Simulation summary

Task: estimate the r2SCAN+rVV10 result for damaraite (ClHO3Pb3).
Answer: heat of formation -1.31 eV/atom

Q: What does r2SCAN+rVV10 give for S4SbTl3 (P-1, no. 2)?
A: The electron effective mass is 0.40 m0.

Q: What does r2SCAN give for O5V2 (Cc, no. 9)?
A: The calculated density is 3.20 g/cm^3, the formation energy ΔE_cp relative to the most competing phases is 13 meV per atom and the crystal binding energy relative to isolated atoms is 5.83 eV/atom.
Experimentally, O5V2 (Pmmn) has a density of 3.36 g/cm³ (293 K) and a cohesive energy of 5.68 eV per atom (atomization enthalpy at 298 K, from measured heats, thermochemical cycle).

Q: What does r2SCAN give for AlCTh3 (Pm-3m, no. 221)?
A: The calculated density is 9.48 g/cm^3, the formation energy ΔE_cp relative to the most competing phases is 56 meV per atom, the crystal binding energy relative to isolated atoms is 6.08 eV/atom and the DOS(E_F) is 0.77 per eV per atom.

Task: estimate the r2SCAN result for Ca2O7Ta2 (P2_1, no. 4).
Answer: average volume per atom 12.8 A^3/atom
Experimentally, Ca2O7Ta2 (Fd-3m) has a volume of 12.67 Å³/atom (diffraction).

Q: What does r2SCAN give for Sc3CuAl3Ge2 (P-62m)?
A: The average volume per atom is 17.2 A^3/atom.

Q: What does r2SCAN give for AgLi6Si2 (P-3m1, no. 164)?
A: The magnetic moment is 0.00 μ_B/atom.

Q: What does r2SCAN give for Al4LiNi3 (P4/mmm, no. 123)?
A: The intrinsic (phonon-limited) resistivity along the easy transport direction at 300 K is 8.92 micro-ohm cm, the resistivity anisotropy ρ_max/ρ_min is 1.61, the ρ_ph(77 K) from Ziman's formula with r2SCAN is 1.45 micro-ohm cm, the temperature coefficient of resistivity (TCR) due to electron-phonon scattering at 300 K, calculated with r2SCAN is 0.375 % per K, the electron transport lifetime τ_tr at 300 K (Drude model, r2SCAN) is 14.2 fs and the ħω_p (r²SCAN) is 5.80 eV.

Task: estimate the r2SCAN result for rhombohedral perovskite CsGeI3.
Answer: clamped-ion dielectric permittivity ε(∞) 6.82

Q: What does r2SCAN with independent particles and G0W0's gap, at long wavelengths give for LaLi3Sb2 (P-3m1, no. 164)?
A: The zero-frequency birefringence at the independent-particle level is 0.038 and the long-wavelength refractive index (IPA) is 3.51.

Q: What does r2SCAN give for Ba2O6SbSc (Fm-3m, no. 225) (remark: without LO-TO splitting)?
A: The top zone-centre optical mode is 748 cm⁻¹.

Q: What does r2SCAN with independent particles and HSE06's gap, where absorption reaches 1 per μm give for InNa3S4Si (P2_1, no. 4) (remark: by direct transitions alone, 0.08 eV above the indirect gap)?
A: The photon energy at which the absorption coefficient reaches 1 μm⁻¹ is 3.10 eV.

Q: What does r2SCAN give for AlNaS2 (I4/mcm, no. 140)?
A: The calculated density is 2.37 g/cm^3, the formation energy ΔE_cp relative to the most competing phases is 44 meV per atom and the crystal binding energy relative to isolated atoms is 4.02 eV/atom.

Task: estimate the r2SCAN+rVV10 result for AsNaTe2 (R-3m, no. 166).
Answer: computed band gap E_g 1.03 eV

Q: What does r2SCAN give for ilmenite-type NaNbO3 (R-3, no. 148)?
A: The heat of formation is -2.74 eV/atom.
As measured, NaNbO3 (orthorhombic, Pbcm) has a formation enthalpy of -1287 kJ/mol (298 K).

Task: estimate the r2SCAN result for ErO3Sc (P6_3cm, no. 185) (remark: 4f moments left out).
Answer: magnetic moment 0.00 μ_B/atom